First-principles data

## ordered Cd<sub>0.5</sub>Zn<sub>0.5</sub>S<sub>0.5</sub>Se<sub>0.5</sub> [P3m1]
DFT-HSE06 results
calculated band gap E<sub>g</sub>: 1.72 eV
experiment: Cd0.5Zn0.5S0.5Se0.5 (wurtzite, P63mc): band gap = 2.43 eV (film, 300 K, optical transmission)

## ordered Cd<sub>0.75</sub>Hg<sub>0.25</sub>S<sub>0.5</sub>Se<sub>0.5</sub> [Pmm2]
B3LYP results
calculated band gap E<sub>g</sub>: 1.53 eV